Within PBE, rhombohedral MnVN$_2$ (R$\bar{3}$m) (-3% uniaxial strain along [11-20], other dimensions held) is found to have an electronic DOS in a window of about ±0.2 eV centered on the Fermi energy of 0.696 states/eV per atom, an average Fermi velocity of 3.612 10⁵ m/s, a degree of spin polarisation around E$_F$ of 7.13 %, a highest spin magnetic moment among all atomic sites of 2.477 Bohr magnetons, an elastic strain energy of 11.74 meV/atom and a σ (uniaxial, tension positive) of -14.61 GPa.

Within MACE-MPA-0 (machine-learned potential), hexagonal RhCo (P$\bar{6}$m2) is found to have a B$_0$ of 226 GPa.

Within PBE, InLuO3 (R32) (on the lattice of GaLuO3) is found to have an average nearest-neighbor distance ⟨d$_{NN}$⟩ of 2.087 angstrom and an average distance from the In site to its 6 nearest neighbors of 2.145 angstrom.

Within optB88-vdW, tetragonal PtPdSi (I$\bar{4}$m2) (on the lattice of PtNiSi) is found to have a theoretical E$_{gap}$ of 0.00 eV.

zinc-blende GaBi was studied in RPBE+D3, where its average volume per atom equals 33.1 Å^3/atom.

Within PBEsol, monoclinic SnPtCo$_2$O$_4$ (C2/m) (+0.8% biaxial strain in the (001) plane) is found to have an average volume per atom of 10.9 Å^3/atom.

Within PBE, orthorhombic Ge$_2$ZrTiO$_6$ (Pmm2) is found to have an electron effective mass m* of 0.44 m₀.

trigonal MgGeNP (P3m1) (+2% uniaxial strain along [11-20]) was studied in HSE06@PBE, where its theoretical E$_{gap}$ equals 1.91 eV.

3R-MoSSe (-3% biaxial strain in the (0001) plane) was studied in r²SCAN+D3(BJ), where its elastic strain energy equals 29.04 meV/atom and its mean in-plane normal stress in the tension-positive convention equals -8.507 GPa.

Within PET-OMat-S (machine-learned potential), trigonal VMn$_2$ (P$\bar{3}$m1) is found to have a lowest zone-centre optic mode frequency (negative when imaginary) of -56.36 1/cm.

In the lab, unstrained TiN (Fm-3m) shows a volume of 9.49 Å³/atom (diffraction). Within PBE, TiN (+2.4% biaxial strain in the (001) plane) is found to have an average volume per atom of 9.9 Å^3/atom.

TiTaCSi (R3m) was studied in PET-OMat-S (machine-learned potential) (remark: without LO-TO splitting), where its ω$_{max}$(Γ) equals 648 1/cm.